First-principles data

Calculations on TiTaCu2 (P4/mmm) with PET-OMat-S (machine-learned potential) yield a ΔH<sub>f</sub> of 0.1 eV/atom.
Calculations on yttrium thiophosphate (No. 82) with PET-MAD-S 1.6 (machine-learned potential) yield a single-crystal elastic constant C11 of 45.13 GPa, a single-crystal elastic constant C12 of 18.66 GPa, a single-crystal elastic constant C13 of 14.03 GPa, a single-crystal elastic constant C33 of 22.13 GPa and a single-crystal elastic constant C44 of 9.73 GPa.
Calculations on GaBPSb (No. 156) with PET-OMAD-S (machine-learned potential) yield a compression modulus of 87 GPa.
Calculations on clausthalite (lead(II) selenide) with DFT (PBE) yield a Voigt-Reuss-Hill Poisson ratio ν<sub>VRH</sub> of 0.256, a longitudinal wave velocity of the polycrystalline aggregate of 3.248 km/s, a transverse elastic wave velocity in the polycrystal of 1.860 km/s and a Debye temperature from elastic wave velocities of 198.1 K. Experimentally, PbSe (Fm-3m) has a Poisson's ratio of 0.27 (polycrystal, PECS sintered), a longitudinal speed of sound of 3220 m/s (NaCl type), a transverse speed of sound of 1.75 km/s (300 K, ultrasonic pulse-echo) and a Debye temperature of 138 K (200 K, calorimetric).
With MACE-MPA-0 (machine-learned potential), we obtain for ScYN<sub>2</sub> (No. 129) (remark: without LO-TO splitting) a highest optical phonon frequency at Γ of 590 cm-1.
With r2SCAN meta-GGA, we obtain for ZrWN (No. 156) (remark: without LO-TO splitting) a highest optical phonon frequency at Γ of 548 cm-1.
Calculations on antifluorite sodium sulphide (under biaxial strain of +1% in the (001) plane) with PBEsol on HSE06 bands + spin-orbit coupling yield an orientation-averaged electron mobility at room temperature of 81.26 cm2/V·s, an electron mobility at room temperature averaged over directions in the strained plane of 81.19 cm2/V·s and a mobility of electrons along the normal to the strained plane at room temperature of 81.40 cm2/V·s.
Calculations on ordered ZrTa<sub>0.5</sub>Nb<sub>0.5</sub>N<sub>2</sub> (No. 187) with r2SCAN meta-GGA yield an atomic volume of 11 A^3/atom.
With GW (G₀W₀@PBE), we obtain for cubic perovskite KTO (-4.5% strain applied along the [001] axis) a computed minimum vertical band gap of 3.911 eV. Experiment gives unstrained KTaO3 (Pm-3m) a smallest direct gap of 4.15 eV (295 K, spectroscopic ellipsometry).
Calculations on W<sub>7</sub>Ti (No. 200) with DFT (PBEsol) yield an atomic volume of 16 A^3/atom.
With r2SCAN meta-GGA, we obtain for B<sub>2</sub>NP (No. 115) (+1% strain applied along the [001] axis) an a-axis lattice constant of 2.896 Å, a c-axis length of 4.177 Å, a mass per unit volume of 3.156 g/cc, a mean nearest-neighbour distance of 1.741 Å, a d<sub>min</sub>(N–first shell) of 1.690 Å and a longest N–X distance (X = first-shell neighbor) of 1.690 Å.
With DFT (PBEsol), we obtain for GaBAsSb (No. 160) (under biaxial strain of +2.4% in the (0001) plane) a wavenumber of the lowest-lying optical phonon at the Brillouin zone centre (negative if imaginary) of 70.15 cm-1.